Within PET-MAD-S 1.6+D3(BJ) (machine-learned potential), Ga<sub>2</sub>SSe<sub>2</sub> in Imm2, orthorhombic is found to have a V/N of 24 A^3/atom.
Within DFT (r2SCAN), Cd<sub>2</sub>SeTe in P3m1, trigonal (remark: without LO-TO splitting) is found to have a highest Γ-point phonon frequency of 173 1/cm.
NaAgPtF<sub>6</sub> in P312, trigonal was studied in optB88-vdW, where its V/N equals 15 A^3/atom.
Within DFT-PBEsol, SnFe<sub>3</sub>Ge<sub>2</sub> in P6/mmm, hexagonal is found to have a softest optical mode frequency at q = 0 (negative if unstable) of 88.16 1/cm.
Within AM05, Rh<sub>6</sub>GaSn in Cmmm, orthorhombic is found to have an electronic DOS in a window of about ±0.4 eV centered on the Fermi energy of 1.033 states/eV per atom.
Pd<sub>2</sub>InGa in Fm-3m, cubic was studied in DFT-PBEsol, where its elastic stiffness constant C<sub>44</sub> equals 24.77 GPa, its direction-averaged Drude plasma frequency equals 7.220 eV, its ⟨ρλ⟩ (orientational average) equals 9.036 10⁻¹⁶ Ω m², its Hill-averaged Poisson ratio equals 0.437, its longitudinal sound speed in the polycrystalline material equals 4.017 km s⁻¹ and its aggregate shear-wave velocity V<sub>S</sub> equals 1.347 km s⁻¹.
Within PET-OMat-S (machine-learned potential), V<sub>4</sub>Mn<sub>5</sub>Os in Cmmm, orthorhombic is found to have a heat of formation of -0.2 eV/atom.
Within DFT-PBEsol, AgVF<sub>6</sub> in C2/m, monoclinic (under uniaxial strain of +1% in the [010] direction) is found to have a maximum first-shell F–neighbour separation r<sub>max</sub> of 1.794 angstrom and a ⟨ε<sub>⊥</sub>⟩ of -0.533 %.
Al3BP3As in Pmm2 (+1% biaxial strain in the (001) plane, other dimensions held) was studied in ωB97X, where its computed bandgap equals 6.0 eV.
GeO<sub>2</sub> (germanium(IV) oxide) in Pna2<sub>1</sub>, orthorhombic was studied in HSE06+BSE, where its E<sub>b</sub>^exc of the direct-exciton ground state equals 1.046 eV, its energy of the first bright exciton equals 4.943 eV and its index of refraction at 589 nm (excitons included) equals 1.751. Measurements on GeO2 (phase not stated) find a refractive index of 2.016 (at 589 nm, cation coordination 6, mean if anisotropic).
Ru3TiAl2 in P-3m1 was studied in DFT (r2SCAN), where its density equals 8.202 g cm⁻³, its average nearest-neighbor distance equals 2.585 angstrom, its lattice parameter a equals 4.274 angstrom, its c equals 5.182 angstrom, its average distance from Al to its 8 nearest neighbors equals 2.604 angstrom and its average distance from Ti to its 8 nearest neighbors equals 2.619 angstrom.
Within r²SCAN+SOC, ScHfMo<sub>4</sub> in F-43m, cubic (external pressure of 2.5 GPa) is found to have an electronic DOS in a window of about ±0.2 eV centered on the Fermi energy of 0.704 states/eV per atom.
MgCdO<sub>2</sub> in R-3m, rhombohedral was studied in DFT-PBEsol, where its bulk modulus equals 149 GPa.
Zr<sub>3</sub>Pt<sub>2</sub>LiZn<sub>3</sub> in P-62m, hexagonal (in the unit cell of Zr<sub>3</sub>Pt<sub>2</sub>PdZn<sub>3</sub>) was studied in HISS, where its computed bandgap equals 0.0 eV.
BeHgMnSe<sub>3</sub> in Imm2, orthorhombic was studied in PBEsol+DMFT (remark: not the ground state), where its largest long-lived d-shell local moment in the paramagnetic state equals 4.806 μ_B and its max. instantaneous d moment equals 4.826 μ_B.
Within DFT (LDA), Bi2P2Te4IBr3 in Cm (remark: doubtful: it includes the strain energy of another functional's geometry) is found to have a ΔE<sub>mix</sub> vs. Pm BiPTe<sub>2</sub>I<sub>2</sub> and Pm BiPTe<sub>2</sub>Br<sub>2</sub> of 3.334 meV per atom.
Zn<sub>2</sub>Si<sub>2</sub>P<sub>3</sub>Sb in C2, monoclinic was studied in DFT (r2SCAN), where its heat of formation equals -0.3 eV/atom.
SrCaPt<sub>2</sub>Ge<sub>6</sub> in Amm2, orthorhombic was studied in DFT (r2SCAN), where its heat of formation equals -0.6 eV/atom.
Within DFT (r2SCAN), TiCuAl6 in Fm-3m is found to have an electronic DOS in a window of about ±0.2 eV centered on the Fermi energy of 0.324 states/eV per atom.
Within evGW0@r²SCAN, Ag<sub>2</sub>CdGeTe<sub>2</sub>Se<sub>2</sub> in C2, monoclinic (+1.5% biaxial strain in (100), no Poisson relaxation) is found to have a computed minimum vertical band gap of 0.474 eV.
Within HSEsol, MgTiCu4In2 in P4/mmm is found to have an electronic DOS in a window of about ±0.2 eV centered on the Fermi energy of 0.290 states/eV per atom.
beta1-Cu3Al in Fm-3m (-1% biaxial strain in the (111) plane) was studied in PET-OMat-S (machine-learned potential) (remark: without LO-TO splitting), where its highest Γ-point phonon frequency equals 300 1/cm.
Within DFT-PBEsol, MgCdZn<sub>2</sub>S<sub>4</sub> in R3m, rhombohedral is found to have a computed minimum vertical band gap of 1.713 eV.
L12 Pd<sub>3</sub>Sn in Pm-3m, cubic was studied in DFT (r2SCAN), where its V/N equals 16 A^3/atom. In the lab, it shows a volume of 15.71 Å³/atom (diffraction).